DFT results

r2SCAN+rVV10 run on Rb₂MgNiBr₆ (space group P4/mmm) finished: atomic volume = 28.1 Å3/atom
r2SCAN meta-GGA run on La₂AlGe₂ (space group Cmcm) finished: atomic volume = 25.3 Å3/atom
GGA-PBEsol run on BaMnFeAs2 (space group I-4m2) finished: atomic volume = 19.8 Å3/atom
r2SCAN+U run on LaFeSiO5 (space group C2/c) finished: atomic volume = 12.2 Å3/atom
r2SCAN meta-GGA run on LuMn2B2 (space group I4/mmm) finished: atomic volume = 11.7 Å3/atom
r2SCAN meta-GGA run on YMnAl (space group P-62m) finished: atomic volume = 21.5 Å3/atom
r2SCAN+rVV10 run on Ba₂TlPb₅ (space group Amm2), spin polarization neglected finished: atomic volume = 33.2 Å3/atom
GGA-PBE run on ScTi₂Fe₂Si₃ (space group Cmcm) finished: atomic volume = 14.4 Å3/atom
GGA-PBE run on MnZn₃ (space group C222) finished: atomic volume = 14.9 Å3/atom [measured: MnZn3 (Pm-3m): volume = 14.38 Å³/atom (diffraction)]
r2SCAN meta-GGA run on VCrRh₆ (space group P4/mmm) finished: atomic volume = 13.5 Å3/atom
r2SCAN meta-GGA run on half-Heusler LiMgSb (space group F-43m) finished: atomic volume = 24.3 Å3/atom
r2SCAN+rVV10 run on CsAu3Tl2P2 (space group R-3m) finished: atomic volume = 26.3 Å3/atom
r2SCAN+U run on Ba₂MnTcO₆ (space group P-3m1) finished: atomic volume = 13.4 Å3/atom
r2SCAN+rVV10 run on K₃ZnH₅ (space group I4/mcm) finished: atomic volume = 16.8 Å3/atom [measured: volume = 17.83 Å³/atom (diffraction)]
r2SCAN meta-GGA run on LuFe₄Ge₂ (space group Pnnm) finished: atomic volume = 14.6 Å3/atom
r2SCAN meta-GGA run on ReRu (space group Pmma) finished: atomic volume = 14.1 Å3/atom
r2SCAN meta-GGA run on Mn₂N (space group P4₂/mnm) finished: atomic volume = 11.4 Å3/atom
GGA-PBE run on GdPdZn (space group P-62m) finished: atomic volume = 20.4 Å3/atom
r2SCAN meta-GGA run on Na2CrNbO4 (space group P63/mmc) finished: atomic volume = 10.5 Å3/atom
r2SCAN meta-GGA run on Li₇Ge₃OsO₁₂ (space group C2) finished: atomic volume = 8.9 Å3/atom
r2SCAN+rVV10 run on RbBeCl3 (space group P31) finished: atomic volume = 24.7 Å3/atom
r2SCAN meta-GGA run on Li₃Fe₂O₅ (space group C2/m) finished: atomic volume = 8.5 Å3/atom
r2SCAN meta-GGA run on LaCoIn₅ (space group P4/mmm) finished: atomic volume = 23.4 Å3/atom
r2SCAN+U run on FeO (space group Amm2) finished: atomic volume = 17.6 Å3/atom [measured: FeO (R-3m): volume = 10.05 Å³/atom (10 K, diffraction)]